Calculated properties

## Zr₂Hf₄TaMoGe₄ [I4mm, tetragonal]
AM05 results
remark: doubtful: it includes the strain energy of another functional's geometry
energy of formation: -0.39 eV per atom

## ramsdellite TiO2 [Pnma], +2% biaxial strain in the (100) plane
SevenNet-0 (machine-learned potential) results
volume: 12.1 Å³ per atom
measured: unstrained TiO2 (Pnma): volume 11.43 Å³/atom (diffraction)

## Nb₅Ru [P4/mmm, tetragonal]
DFT-r2SCAN results
theoretical band gap: 0.00 eV

## NaSr₂Fe₂N₃ [C2/c, monoclinic], under uniaxial strain of -4.5% in the [100] direction
mBJ results
net moment: 0.00 μB per atom

## MnS6F2 [C2/m], spins alternating (110) planes
evGW@r²SCAN results
theoretical band gap: 3.67 eV

## AsGaCl₆ [R-3, rhombohedral]
GLLB-SC results
hole mass (harmonic mean over directions): 1.579 m_e

## Z-phase NbCrN
DFT-PBEsol results
density of states within about 0.2 eV of the Fermi level: 0.379 states/eV per atom

## FePt2Ni [P4/mmm], +6.75% shear strain between [110] and [001]
r²SCAN-L results
net moment: 1.21 μB per atom

## V2MoO8 [P1], P1 order
DFT-r2SCAN results
remark: doubtful: a label or description may not fit the structure that was computed
energy relative to the Cmm2 order: -11.77 meV/atom

## HfTiZn₄Al₆ [I-42m, tetragonal]
r²SCAN+D3(BJ)-ATM results
density of states within about 0.4 eV of the Fermi level: 0.390 states/eV per atom

## Ga₂Al₂B₃N₇ [Imm2, orthorhombic]
DFT-PBEsol results
lowest optical phonon at the zone centre (negative if imaginary): 117.9 cm⁻¹
mean electronic relative permittivity: 5.119
long-wavelength refractive index (mean over directions): 2.263

## In₅Sn₃ [P4/mmm, tetragonal]
DFT-HSE06 results
remark: doubtful: it relaxed to a cell whose proportions differ from the given one's by over 8%
volume: 26.9 Å³ per atom

## UCuAs₂ [P4/nmm, tetragonal], +0.5% equibiaxial strain in (001)
DFT-PBEsol results
lattice constant a: 3.925 Å
lattice constant c: 9.264 Å
density: 10.51 g/cm³
mean distance to the nearest neighbour: 2.674 Å
shortest distance from As to its first shell of neighbours: 2.504 Å
longest distance from As to its first shell of neighbours: 2.942 Å
measured: unstrained UCuAs2 (tetragonal, P4/nmm): density 10.04 g/cm³

## TiIrCu₄ [F-43m, cubic], under biaxial strain of +2.4% in the (001) plane, other dimensions fixed
DFT-r2SCAN results
remark: doubtful
energy relative to the unstrained cell: 19.25 meV/atom

## Mo₄Au₃O₁₂ [Im-3, cubic], +1% equibiaxial strain in (001)
SOGGA results
density of states within about 0.4 eV of the Fermi level: 0.302 states/eV per atom

## CsICl₆ [R-3, rhombohedral], -1.5% equibiaxial strain in (0001)
DD-RSH-CAM results
onset of strong absorption (10 per μm): 4.480 eV
reflectance at 589 nm: 12.41 %
refractive index at 589 nm: 2.088
extinction coefficient at 589 nm: 0.000
refractive index at 193 nm: 2.895
extinction coefficient at 193 nm: 0.881

## Xe [Im-3m, cubic]
LDA (VWN) results
remark: doubtful: it includes the strain energy of another functional's geometry
energy relative to the fcc structure: 3.41 meV/atom

## LaRuMnSi2 [C2]
DFT-PBEsol results
net moment: 0.34 μB per atom

## S [Pnnm, orthorhombic], external pressure of 4.5 GPa
HSEsol results
theoretical smallest direct gap: 2.760 eV

## Li₂V₂Se₃S [P3m1, trigonal]
DFT (LDA) results
theoretical smallest direct gap: 0.483 eV

## Ag2CdSiSe3Te [Cm]
WC results
remark: doubtful: it includes the strain energy of another functional's geometry
energy of formation: -0.24 eV per atom

## Pd4NiCuSn2 [Pmmm]
DFT-PBEsol results
bulk modulus: 173 GPa

## V₅S₈ [C2/m, monoclinic], under biaxial strain of +1.5% in the (100) plane, other dimensions fixed
MACE-MPA-0 (machine-learned potential) results
energy relative to the unstrained cell: 3.454 meV/atom
mean in-plane stress, positive in tension: 2.152 GPa

## SnSSe [P63mc], +3% biaxial strain in the (0001) plane
r²SCAN+D3(BJ) results
remark: without LO-TO splitting
top optical phonon: 310 cm⁻¹

## Co₃Pt₂Ni [P3m1, trigonal], at the lattice parameters of Ru₃Pt₂Ni
DFT-r2SCAN results
net moment: 1.25 μB per atom

## MnTe2 [Fd-3m]
DFT-r2SCAN results
remark: doubtful: it includes the strain energy of another functional's geometry
energy of formation: -0.40 eV per atom
measured: MnTe2 (cubic, Pa-3): formation enthalpy -123.4 kJ/mol (298 K)

## C₁₄H₁₄N₄O₆ [P-1, triclinic], external pressure of 1.5 GPa
evGW@r²SCAN results
theoretical band gap: 5.26 eV

## Ag₂HgSnSTe₃ [Cm, monoclinic]
DFT-PBEsol results
volume: 30.3 Å³ per atom

## CdHgZnSe3 [P3m1], on the lattice of CdHgZnS3
DFT-HSE06 results
theoretical band gap: 1.00 eV

## Cu₂SnS₂Te [Imm2, orthorhombic]
DFT-HSE06 results
energy of formation: -0.36 eV per atom

## Ba₂PtO₂F₂ [I4/mmm, tetragonal]
DFT-PBEsol results
volume: 17.0 Å³ per atom

## Ba₂SeH₂ [I4/mmm, tetragonal], under uniaxial strain of -1.6% in the [100] direction
DFT-r2SCAN results
energy relative to the unstrained cell: 1.550 meV/atom
uniaxial stress, positive in tension: -1.172 GPa